First-principles data

| formula | space group | lab value | method | result |
|---|---|---|---|---|
| frankdicksonite (barium fluoride) | - | a = 6.2 Å (cF12) | r²SCAN | cell length a 6.195 angstrom |
| LuCoC2 | Amm2, #38 | a = 3.423, b = 4.489, c = 5.992 Å (orthorhombic CeNiC2-type, 298 K, Amm2 setting, single crystal XRD, on the paper's own axes) | HSE | cell length a 3.418 angstrom; lattice parameter b 4.417 angstrom; c-axis length 5.975 angstrom |
| BiPS4 | Ibca | a = 10.601, b = 11.112, c = 19.661 Å (diffraction, on the paper's own axes) | HSE | cell length a 11.237 angstrom; lattice parameter b 10.715 angstrom; c-axis length 20.052 angstrom |
| K2Mn(SO4)2·2H2O | P-1, #2 | - | rev-vdW-DF2 | cell length a 6.520 angstrom; lattice parameter b 7.306 angstrom; c-axis length 10.728 angstrom; interaxial angle alpha 72.67 deg; ∠(a, c) 74.22 deg; γ 70.04 deg |
| Yb2Ni12P7 | P-6, #174 | a = 9.051, c = 3.658 Å (diffraction) | r²SCAN | cell length a 8.985 angstrom; c-axis length 3.629 angstrom |
| HoAu3 | Pmmn, #59 | a = 4.966, b = 6.06, c = 5.086 Å (diffraction, on the paper's own axes) | r2SCANh | cell length a 4.978 angstrom; lattice parameter b 6.175 angstrom; c-axis length 5.058 angstrom |
| GdRh | Pm-3m | a = 3.435 Å (CsCl type, 298 K) | rVV10 | cell length a 3.483 angstrom |
| rock salt titanium carbide | - | a = 4.329 Å (NaCl (B1) type, stoichiometric composition) | vdW-DF-cx | cell length a 4.305 angstrom |
| V2GeC | P63/mmc | a = 3, c = 12.25 Å (MAX phase) | HSE | cell length a 2.992 angstrom; c-axis length 11.830 angstrom |
| Sc2Al | P6_3/mmc, #194 | a = 4.888, c = 6.166 Å (Ni2In type, powder, X-ray diffraction) | r²SCAN | cell length a 4.891 angstrom; c-axis length 6.167 angstrom |
| BaTiSi3O9 | P-6c2 | a = 6.64, c = 9.76 Å (benitoite) | LAK | cell length a 6.678 angstrom; c-axis length 9.805 angstrom |
| ammonium dihydrogen arsenate | I-42d, #122 | a = 7.694, c = 7.718 Å (tetragonal, paraelectric) | r2SCAN+D4 | cell length a 7.571 angstrom; c-axis length 7.673 angstrom |